We ran PET-OMat-S (machine-learned potential) on Mg₄Hg₂SeTe₅ in P3m1 (+1.6% uniaxial strain along [11-20], other dimensions held) (remark: without LO-TO splitting) and found that its highest zone-center phonon is 280 cm⁻¹.

When Al₂Ga₃InN₆ in P-4m2 is calculated with r2SCAN meta-GGA (remark: without LO-TO splitting), the highest zone-center phonon is 792 cm⁻¹.

We ran vdW-DF2 on 2H-InAs (-0.8% uniaxial strain along [0001]) (remark: without LO-TO splitting) and found that its highest zone-center phonon is 184 cm⁻¹. Experimentally, InAs (P63mc) has a highest zone-centre phonon of 217.2 cm⁻¹ (nanostructure, 78 K, Raman scattering).

When AtCl3 in Cmc21 is calculated with PET-MAD-S 1.6+D3(BJ) (machine-learned potential) (remark: doubtful: it relaxed to a cell whose proportions differ from the given one's by over 8%), the volume is 31 Å³ per atom.

When Al₆Ru₃Ti₂Hf in Imm2 is calculated with DFT (PBEsol), the volume is 15 Å³ per atom.

We ran BEEF-vdW on PtNb in P4/mmm and found that its lowest optical phonon at the zone centre (negative if imaginary) is 135.4 cm⁻¹.

We ran PET-OMat-S (machine-learned potential) on ordered Zr₀.₅Ti₀.₅Fe in P4/mmm and found that its lowest optical phonon at the zone centre (negative if imaginary) is 120.7 cm⁻¹.

When YAu2Ge2 in I4/mmm is calculated with HSE06 hybrid DFT, the calculated band gap is 0.0 eV.

We ran MS0 on In₂ScYN₄ in I-4m2 and found that its volume is 13 Å³ per atom.

We ran DFT (PBEsol) on AlMg₂GeP in P2₁/m and found that its elastic Debye temperature is 336.4 K.

We ran r²SCAN+rVV10 on ZrPt5As in P4/mmm and found that its volume is 17 Å³ per atom.

We ran PET-OMAD-S (machine-learned potential) on Ag₂LaCa in Fm-3m and found that its volume is 26 Å³ per atom.

We ran HISS+SOC on ordered Sn₀.₂₅Ge₀.₁₂₅Si₀.₆₂₅ in P3m1 (-0.8% biaxial strain in the (0001) plane) and found that its energy relative to the unstrained cell is 1.894 meV/atom and its mean in-plane stress, positive in tension is -1.630 GPa.

When Pb2Sn2Se2STe in Cm is calculated with DFT (PBEsol), the formation energy is -0.4 eV per atom.

When ordered Si₀.₅Sn₀.₂₅Ge₀.₂₅ in Cc (-2% uniaxial strain along [001]) is calculated with MS-PBEl, the volume is 24 Å³ per atom.

When MoNbZr₂C₃ in R3m is calculated with DFT (PBEsol), the calculated band gap is 0.0 eV.